Simulation summary

We ran HSE06 hybrid DFT on orthorhombic As1 Ga1 In1 P1 (Pmm2) and found that its calculated bandgap is 0.65 eV.

When SnGeO4 (Cmmm) (+3% biaxial strain in the (001) plane, other dimensions held) is calculated with HSE03, the calculated bandgap is 2.02 eV.

When rhombohedral Zn3Ga2O6 (zinc gallium oxide) (R3m) is calculated with DFT (PBE), the calculated bandgap is 0.88 eV.

When YScLa2O6 (P-3m1) is calculated with GW (G0W0 from PBEsol), the calculated bandgap is 3.20 eV.

When orthorhombic AlGa2N3 (aluminum gallium nitride) (Imm2) is calculated with PBE+D3(BJ), the calculated bandgap is 2.46 eV. In experiments on AlGa2N3 (alloy, P63mc), the band gap is 4.09 eV (film, photoluminescence peak).

When hexagonal close-packed Nb is calculated with optB88-vdW, the calculated bandgap is 0.00 eV. In the lab, Nb (phase not stated) shows a band gap of 0 eV (a metal, no gap).

When NiAuIn2 (P2/m) is calculated with revTPSS, the calculated bandgap is 0.00 eV.

We ran B3LYP on trigonal Cd3 Se2 Te1 (P3m1) (+2% biaxial strain parallel to (0001)) and found that its calculated bandgap is 1.18 eV.

We ran GW (G0W0 from LDA) on trigonal As1 Cl1 Mg2 (P3m1) (-2.4% biaxial strain parallel to (0001)) and found that its calculated bandgap is 1.74 eV.

When cubic Ba1 Hf1 O6 Sr1 Zr1 (F-43m) is calculated with HSE06@PBE, the calculated bandgap is 5.30 eV.

When monoclinic S1 Se1 Sn1 (Cm) (-1.6% biaxial strain parallel to (001)) is calculated with GLLB-SC, the calculated bandgap is 1.47 eV. In the lab, S1 Se1 Sn1 (alloy, P-3m1) shows a band gap of 1.59 eV (nanostructure, diffuse reflectance).

We ran DFT (PBEsol) on Ru8CuAl7 (I4/mmm) (+1.5% biaxial strain in the (001) plane) and found that its calculated bandgap is 0.00 eV.

We ran PBE+rVV10L on orthorhombic intermetallic AuCuSn2 (Pmma) (-1.5% [010] uniaxial strain) and found that its calculated bandgap is 0.00 eV.

When Ge2Si3 (Cm) is calculated with DFT (PBEsol), the calculated bandgap is 0.41 eV.

When trigonal Hf1 S2 Se2 Zr1 (P3m1) (+1.2% biaxial strain parallel to (0001)) is calculated with GLLB-SC, the calculated bandgap is 1.32 eV.

We ran DFT (PBE) on hexagonal Ti2Al3C4 (titanium aluminum carbide) (P6_3/mmc) (ε_biax = +1% in the (11-20) plane, all other strains zero) and found that its calculated bandgap is 0.00 eV.